{"compound": "Na2CdSn", "space_group": "P63/mmc, hexagonal", "method": "hybrid DFT (HSE06)", "theoretical Eg [eV]": 0.00}
{"compound": "PbGeO3", "space_group": "Pm-3m", "measured": "PbGeO3 (phase not stated): optical gap 3.94 eV (powder, nanostructure, flower-like microstructures of nanorods 100-300 nm wide, optical absorption edge)", "method": "hybrid DFT (HSE06)", "theoretical Eg [eV]": 0.86}
{"compound": "MnVO4", "space_group": "P-421m", "method": "DFT (r2SCAN)", "theoretical Eg [eV]": 0.34}
{"compound": "NaAgAl2S4", "space_group": "I-4, tetragonal", "method": "hybrid DFT (HSE06)", "theoretical Eg [eV]": 3.58}
{"compound": "Th2(CN2)N2", "space_group": "P-3m1, trigonal", "method": "r2SCANh", "theoretical Eg [eV]": 3.08}
{"compound": "Na2Li4MgBeAl2S8", "space_group": "P1, triclinic", "system": "spin polarization neglected", "method": "r2SCANh", "theoretical Eg [eV]": 5.10}
{"compound": "double perovskite Ba2MnWO6", "space_group": "Fm-3m", "method": "r2SCAN+rVV10", "theoretical Eg [eV]": 1.54}
{"compound": "BaSrAgSb", "space_group": "F-43m, cubic", "method": "r2SCAN+rVV10", "theoretical Eg [eV]": 0.34}
{"compound": "CaCuSi", "space_group": "P63/mmc, hexagonal", "method": "DFT (r2SCAN)", "theoretical Eg [eV]": 0.00}
{"compound": "LiAsSe2", "space_group": "Cc, monoclinic", "measured": "optical gap 1.06 eV (at an unstated temperature)", "method": "rev-vdW-DF2", "theoretical Eg [eV]": 0.51}
{"compound": "CoZnGa2", "space_group": "P42/mnm, tetragonal", "method": "DFT-PBE", "theoretical Eg [eV]": 0.00}
{"compound": "KCaBi", "space_group": "F-43m, cubic", "method": "hybrid DFT (HSE06)", "theoretical Eg [eV]": 1.38}
{"compound": "Ba2ScOsO6", "space_group": "P4/mmm, tetragonal", "method": "DFT (r2SCAN)", "theoretical Eg [eV]": 1.27}
{"compound": "NbI3Br", "space_group": "P21/c", "method": "hybrid DFT (HSE06)", "theoretical Eg [eV]": 1.26}
{"compound": "LuMgAl", "space_group": "Imma, orthorhombic", "method": "DFT (r2SCAN)", "theoretical Eg [eV]": 0.00}
{"compound": "Cs3NiO4", "space_group": "Imm2, orthorhombic", "method": "r2SCAN+rVV10", "theoretical Eg [eV]": 0.83}
{"compound": "LuHf2Pt3Sn3", "space_group": "I-4m2, tetragonal", "method": "DFT-PBE", "theoretical Eg [eV]": 0.00}
{"compound": "NaLuO2", "space_group": "Fd-3m, cubic", "method": "G0W0 with spin-orbit coupling", "theoretical Eg [eV]": 6.23}
{"compound": "Ag2S3", "space_group": "Cmcm", "method": "r2SCAN+D4", "theoretical Eg [eV]": 0.38}
{"compound": "CsCr3S5", "space_group": "C2/m, monoclinic", "method": "DFT-PBE", "theoretical Eg [eV]": 0.07}
{"compound": "Ra2LaReO6", "space_group": "Fm-3m, cubic", "method": "hybrid DFT (HSE06)", "theoretical Eg [eV]": 0.98}
{"compound": "Sc2Sb3Te3I9", "space_group": "P31m, trigonal", "method": "hybrid DFT (HSE06)", "theoretical Eg [eV]": 1.76}
{"compound": "Zr2FeOs3", "space_group": "R-3m, rhombohedral", "method": "DFT-PBE", "theoretical Eg [eV]": 0.00}
{"compound": "Cs2UPoO6", "space_group": "Fm-3m", "method": "hybrid DFT (HSE06)", "theoretical Eg [eV]": 2.99}
{"compound": "Sr3Fe2O5I2", "space_group": "I4/mmm, tetragonal", "method": "hybrid DFT (HSE06)", "theoretical Eg [eV]": 3.21}
{"compound": "GeOsS", "space_group": "Pmn21", "method": "hybrid DFT (HSE06)", "theoretical Eg [eV]": 1.42}
{"compound": "Tl2HfI6", "space_group": "P4/mnc, tetragonal", "method": "hybrid DFT (HSE06)", "theoretical Eg [eV]": 2.87}
{"compound": "SnICl", "space_group": "Pnma", "method": "hybrid DFT (HSE06)", "theoretical Eg [eV]": 3.10}
{"compound": "Rb2ThI4Cl2", "space_group": "I4/mmm, tetragonal", "method": "r2SCAN+rVV10", "theoretical Eg [eV]": 3.55}
{"compound": "K2NaCuH6", "space_group": "I4/mmm, tetragonal", "method": "DFT (r2SCAN)", "theoretical Eg [eV]": 1.63}
{"compound": "CoIn2VO6", "space_group": "Pc, monoclinic", "method": "r2SCAN+U", "theoretical Eg [eV]": 1.08}
{"compound": "Ca2CuZn2Sb3", "space_group": "P63/mmc", "system": "no spin", "method": "hybrid DFT (HSE06)", "theoretical Eg [eV]": 0.23}